First-principles data

Experimentally, LiAg2In (Fm-3m) has a = 6.57 Å (diffraction).
Task: estimate the r2SCAN result for Heusler LiAg2In.
Answer: unit cell dimension a 6.572 Å